With r²SCAN, we obtain for Ru3Sn (Pm-3n) (no spin) a volume of 15.4 Å³ per atom.
In the lab, NaBF4 (Cmcm) shows a volume of 12.11 Å³/atom (diffraction). Calculations on sodium tetrafluoroborate (Pnma, no. 62) with r²SCAN yield a volume of 11.2 Å³ per atom.
Calculations on AlCu3S4 (P3m1, no. 156) with r²SCAN+rVV10 yield a volume of 17.4 Å³ per atom.
Experiment gives Mg2Ni (P6222) a volume of 17.17 Å³/atom (diffraction). With r²SCAN, we obtain for hexagonal Mg2Ni (P6222) a volume of 16.7 Å³ per atom.
Experiment gives CaSO4 (Cmcm) a volume of 12.63 Å³/atom (diffraction). With r²SCAN, we obtain for calcium sulfate (P-43m, no. 215) a volume of 13.2 Å³ per atom.
With r²SCAN+U, we obtain for Cr11WO18 (P3) a volume of 9.9 Å³ per atom.
Calculations on FeTlSbI6 (P-1, no. 2) with r²SCAN+rVV10 yield a volume of 39.2 Å³ per atom.
With r²SCAN, we obtain for GaNpGe (Cc, no. 9) a volume of 21.6 Å³ per atom.
With r²SCAN+D4, we obtain for GeBrCl4 (P1) a volume of 30.7 Å³ per atom.
With r²SCAN, we obtain for InPdGd (P-62m, no. 189) a volume of 22.2 Å³ per atom.
Calculations on Ca4SeS3 (I-43m) with r²SCAN+rVV10 yield a volume of 23.6 Å³ per atom.
Calculations on ZnNdPO (R-3m, no. 166) with PBE yield a volume of 18.1 Å³ per atom.